First-principles data

| Crystal | Space group | System | Theory | Computed band gap [eV] | experiment |
|---|---|---|---|---|---|
| CdInS2Br | No. 12 | in the CdBiS2Br lattice | r2SCAN | 1.24 | - |
| NaLiTaNbO6 | No. 5 | - | GLLB-SC | 6.38 | - |
| GeSi5N8 | Pm | - | LDA | 3.82 | - |
| vacancy-ordered double perovskite Cs2TeCl6 | No. 225 | external pressure of 2 GPa | PBE | 2.33 | Cs2TeCl6 (Fm-3m) at ambient pressure: optical gap 3.15 eV (powder, 300 K, UV-vis absorption) |
| Ni3AgN | P4/mmm | on the lattice of Mn3AgN | r2SCAN | 0.00 | - |
| IrNiSi | No. 216 | - | PBE | 0.00 | - |
| NbVCN | No. 25 | external pressure of 4 GPa | PBE | 0.00 | - |
| CoAuCuIn | No. 216 | -1.2% equibiaxial strain in (110) | PBE | 0.00 | - |
| WMoN2 | No. 25 | uniaxially strained by -1% along [100] | revTPSS | 0.00 | - |
| HfZr2SiO8 | Pm | - | r2SCAN | 3.35 | - |
| LaIrGe3 | No. 107 | external pressure of 2 GPa | r2SCAN | 0.00 | LaIrGe3 (I4mm) at ambient pressure: band gap 0 eV (a metal, no gap) |
| TaNb2PO10 | Pm | on the lattice of TaNb2VO10 | PBEsol | 1.14 | - |
| Zr2TiN3 | No. 12 | C2/m chemical order, 44% hetero-pairs | r2SCAN | 0.00 | - |
| zinc-blende InP | F-43m | - | r2SCAN+D3(BJ) | 1.12 | band gap 1.35 eV (sphalerite, at Γ) |
| Sc2In2AlN5 | No. 12 | ε = +1.5% along [010], all other strain components zero | PBE | 1.57 | - |
| YZnTlC2 | No. 115 | - | PBE | 0.00 | - |